DFT results

MoSeTe (R3m), atomically thin sheet, 3-layer stack / optB88-vdW (remark: doubtful) / E_vac − E_VBM 3.8 eV
ScVAs2Br2 (Pm), sheet, 2 layers / PBE+D3(BJ) / cleaving energy 0.4 J/m^2
MoC (101̄0) surface (P6₃/mmc), thickness t = 12.6 Å / DFT (PBE) / work function φ 4.4 eV [experimental value: MoC (phase not stated): work function = 3.8 eV]
Mo4SeTe7 (Pm) / rev-vdW-DF2 / length of lattice vector a 6.066 Å / b lattice parameter 3.505 Å / cell length c 13.98 Å
ordered Sn₀.₇₅Si₀.₂₅ (112̄0) surface (P3m1), d_slab = 4.4 Å, hydrogen termination / DFT (PBE) / surface energy referenced to the bulk and molecular H₂ 0.335 J/m^2
alpha-TiCl3 (R-3), neutral H interstitial, 32-atom cell / PBE+D3(BJ) / average DOS within approximately ±0.4 eV of the Fermi level 0.467 states/eV per atom / spin polarization P close to the Fermi level 85.09 % / net spin magnetic moment per cell 7 μ_B / maximum site-projected spin moment 0.728 μ_B
NaMnO₂ (P2/c), Cd on the Na site (CdNa), 1 of 8 replaced / DFT (PBE) / ΔE_sub 2.9 eV
ordered Sc₀.₆In₀.₄N (C2/m) / DFT (PBEsol) / average volume per atom 12 Å3/atom
YSc3AlN5 (Cm), neutral Y-on-Sc antisite (site 1 of 3), 30-atom cell, from the pure elements / DFT (PBEsol) / ΔEf 1.0 eV
TiAsTe (Immm), (100) surface, 7.1 Å film / DFT (PBEsol) / theoretical electronic band gap 0.0 eV
Ga₂GeSiO₇ (Cm) / MACE-MPA-0 (machine-learned potential) / average volume per atom 11 Å3/atom
Na₂PdC₂ (P3̄m1) / DFT (PBE) (remark: doubtful: it includes the strain energy of another functional's geometry) / heat of formation 0.0 eV per atom
ordered Ge₀.₅Si₀.₅O₂ (110) surface (I4₁md), thickness t = 4.4 Å / DFT (PBE) / E_vac − E_VBM 8.7 eV
CrMoCN (112̄0) surface (P3m1), thickness t = 8.4 Å / DFT-LDA (remark: doubtful) / average DOS within approximately ±0.2 eV of the Fermi level 0.527 states/eV per atom
CdNiO₂, atomically thin sheet / DFT (PBE) (remark: doubtful: the cell and its end members may not have kept one structure) / enthalpy of mixing from the two-dimensional end members NiO and CdO of the same structure type 227.9 meV per atom
wurtzite InP (101̄0) surface, thickness t = 7.3 Å / HSE03 / theoretical electronic band gap 1.7 eV [experimental value: InP (P63mc): band gap = 1.42 eV (nanostructure, 300 K, photoluminescence)]
ordered Hf₀.₅Zr₃.₅CN₃ (Pm) / DFT (PBEsol) / heat of formation -1.7 eV per atom
Bi₂Se (P3̄m1), Mo on the Bi site (MoBi) (site 2 of 4), 12.5% Mo doping / r2SCAN meta-GGA / spin polarization P close to the Fermi level 17.26 %
Ba₂P (101̄1) surface (R3̄m), thickness t = 3.9 Å / DFT (PBEsol) / average DOS within approximately ±0.2 eV of the Fermi level 0.773 states/eV per atom
Nb2W2S3Se5 (P3m1), neutral Nb vacancy (next to 6 Se), 36-atom cell, from the pure elements / r2SCAN meta-GGA (remark: doubtful: it includes the strain energy of another functional's geometry) / ΔEf 4.4 eV
ordered SrHf₀.₅Zr₀.₅O₃ (P4/mmm) / DFT (PBE) / D_calc 6.254 g/cc / avg. NN distance rNN 2.245 Å / length of lattice vector a 5.879 Å / cell length c 4.156 Å / mean interatomic distance between strontium and its 12 nearest neighbouring atoms 2.939 Å
C15 Laves phase BaPd₂ / DFT (PBEsol) / average DOS within approximately ±0.4 eV of the Fermi level 0.296 states/eV per atom
LaSi2NbO8 (I-4m2) / DFT (PBEsol) (remark: doubtful) / CBM effective mass 3.29 m_0
In₂GaSb₃ (100) surface (Imm2), thickness t = 4.5 Å / HSE06 hybrid DFT / CBM depth below vacuum 3.5 eV